According to GGA-PBEsol, AlGaPtPd in No. 99 has a density of states within about 0.2 eV of the Fermi level of 0.386 states/eV per atom and a mean Fermi velocity of 8.083 10⁵ m/s. According to HSE, AlCuF2Cl2 in No. 99 has a theoretical band gap of 2.4 eV. According to GGA-PBEsol, Zn4S2SeTe in No. 25 has an elastic Debye temperature of 287.6 K. According to SevenNet-0 (machine-learned potential), WS3 in No. 221 has a volume of 25 Å³/atom. According to GGA-PBE, SiGe in I-4m2 has an elastic constant C33 of 128.7 GPa, an elastic constant C44 of 65.87 GPa, a Poisson's ratio (Hill average) of 0.199, a Vickers hardness (empirical estimate) of 8.342 GPa, a longitudinal speed of sound in a polycrystal of 6.234 km/s and a transverse speed of sound in a polycrystal of 3.820 km/s. At the r²SCAN level, MnAu in Pm-3m (+1% uniaxial strain along [001], other dimensions held) shows a magnetic moment of 0.0 μB/atom. At the SCAN level, Ba4GeBr4 in No. 215 shows a volume of 48 Å³/atom. According to GGA-PBEsol, MnSe in Fm-3m (remark: not the ground state) has a volume of 18 Å³/atom. In the lab, it shows a volume of 20.66 Å³/atom (diffraction). At the MACE-MPA-0 (machine-learned potential) level, Co2Pt3PdNi2 in Pmm2 shows a volume of 14 Å³/atom. At the GGA-PBEsol level, SnGe2S3 in No. 164 shows a lowest optical phonon at the zone centre (negative if imaginary) of -73.95 cm⁻¹. According to GGA-PBEsol, InNbO4 in Cmmm (-1% biaxial strain in the (001) plane) has a volume of 12 Å³/atom. As measured, unstrained InNbO4 (P2/c) has a volume of 11.96 Å³/atom (diffraction). According to GFN1-xTB (tight binding), Al2Ga3As4Sb in No. 160 has a shear modulus (Hill average) of 23.63 GPa and a Young's modulus (Hill average) of 62.68 GPa.